DFT results

Formula  Symmetry  Case  experimental value  Method  Remark  Result
Ba$_{8}$NBi$_{4}$F  C2/m  -  -  LDA  doubtful: the gap is so narrow that the bands may be inverted  hole eff. mass (directional harmonic avg.) 0.498 mₑ
LiCuInS3  Imm2  -  -  LDA  -  theoretical E$_{gap}$ 0.00 eV
Mg-Co-Ni-Sn compound MgCo$_{3}$Ni$_{3}$Sn$_{6}$  Cmm2  (001)-plane biaxial strain: +1.6%  -  GGA-PBE  -  magnetization M 0.11 μB per atom
ordered InAs$_{0.5}$Sb$_{0.5}$  P$\bar{4}$m2  -  -  vdW-DF-cx  -  V/N 32.3 Å³ per atom
rubidium copper indium nitride (RbCuInN$_{2}$)  P$\bar{4}$m2  -  -  LDA  -  N(E) within ~0.2 eV of E$_{F}$ 0.920 states/eV per atom
Mg3ZnSe4  P3m1  -  -  MACE-MPA-0+D3(BJ) (machine-learned potential)  -  formation energy -1.10 eV atom⁻¹
Ga$_{3}$PSb$_{2}$  P3m1  at the lattice parameters of In$_{3}$PSb$_{2}$  -  GGA-PBEsol  -  nearest-neighbor distance averaged over all atoms 2.654 Å; average distance from the Ga site to its 4 nearest neighbors 2.735 Å
CuInS2  P63/mmc  -  CuInS2 (I-42d): highest zone-centre phonon 328 cm⁻¹ (infrared spectroscopy)  GGA-PBE  without LO-TO splitting  highest Γ-point phonon frequency 425 cm^-1
rock-salt AgCl  Fm$\bar{3}$m  initially P21/m  volume 21.33 Å³/atom (diffraction)  MACE-MPA-0+D3(BJ) (machine-learned potential)  -  V/N 21.1 Å³ per atom
lithium bismuth hafnium oxide (LiBiHf$_{2}$O$_{6}$)  R3  -  -  MACE-MPA-0 (machine-learned potential)  without LO-TO splitting  highest Γ-point phonon frequency 750 cm^-1
Pt2CoVSi4  Pm  -  -  GGA-PBE  -  V/N 14.2 Å³ per atom
Au-Ag compound AuAg$_{3}$  Cmmm  sheared by +2.4% between the [010] and [100] axes  -  EAM (force field)  -  elastic strain energy 1.520 meV per atom; shear stress 1.207 GPa
TlGeI$_{3}$  R3m  uniaxially strained by -0.8% along [0001]  -  CHGNet 0.3.0 (machine-learned potential)  -  V/N 56.6 Å³ per atom
gamma-Li$_{2}$BeSiO$_{4}$  -  (001)-plane biaxial strain: -1.5%  -  GGA-PBEsol  -  theoretical min. direct gap 5.775 eV
Mn$_{2}$PI  R$\bar{3}$m  -  -  GGA-PBEsol  not the ground state  magnetization M 1.33 μB per atom
NbTaC2  P4/mmm  -  -  MACE-MPA-0 (machine-learned potential)  -  second-order elastic constant C$_{44}$ 165.3 GPa